{"formula": "NiV3O8", "sg": "P1", "xc": "r2SCAN+U", "shear modulus of elasticity [GPa]": 62, "Young's modulus [GPa]": 164}
{"formula": "V3MoO6", "sg": "R3", "xc": "r2SCAN+U+rVV10", "shear modulus of elasticity [GPa]": 60, "Young's modulus [GPa]": 166}
{"formula": "Sc2TiNi3", "sg": "Immm", "xc": "r2SCAN meta-GGA", "shear modulus of elasticity [GPa]": 43, "Young's modulus [GPa]": 116}
{"formula": "La3MgO", "sg": "Pm-3m", "xc": "r2SCAN+rVV10", "shear modulus of elasticity [GPa]": 35, "Young's modulus [GPa]": 89}
{"formula": "PrPO4", "sg": "I41/amd", "xc": "r2SCAN meta-GGA", "shear modulus of elasticity [GPa]": 45, "Young's modulus [GPa]": 120, "observed": "PrPO4 (P21/c): shear modulus = 64 GPa (polycrystal), Young's modulus = 164 GPa (polycrystal)"}
{"formula": "Cs8Cu16V7WSe32", "sg": "P1", "xc": "r2SCAN+rVV10", "shear modulus of elasticity [GPa]": 10, "Young's modulus [GPa]": 27}
{"formula": "Fe2Co2Al7", "sg": "C2/m", "xc": "r2SCAN meta-GGA", "shear modulus of elasticity [GPa]": 90, "Young's modulus [GPa]": 222}
{"formula": "Te2SO7", "sg": "Pmn21", "xc": "r2SCAN+D4", "shear modulus of elasticity [GPa]": 22, "Young's modulus [GPa]": 54}
{"formula": "MnRu5Al4", "sg": "P4/mmm", "xc": "r2SCAN meta-GGA", "shear modulus of elasticity [GPa]": 123, "Young's modulus [GPa]": 311}
{"formula": "NaAlO2 (sodium metaaluminate)", "sg": "Pna21", "xc": "r2SCAN+rVV10", "shear modulus of elasticity [GPa]": 46, "Young's modulus [GPa]": 117}
{"formula": "V2Fe3Pt3", "sg": "Pmmm", "xc": "r2SCAN meta-GGA", "shear modulus of elasticity [GPa]": 103, "Young's modulus [GPa]": 262}
{"formula": "Y3Pd2Au3", "sg": "P-62m", "xc": "r2SCAN meta-GGA", "shear modulus of elasticity [GPa]": 34, "Young's modulus [GPa]": 91}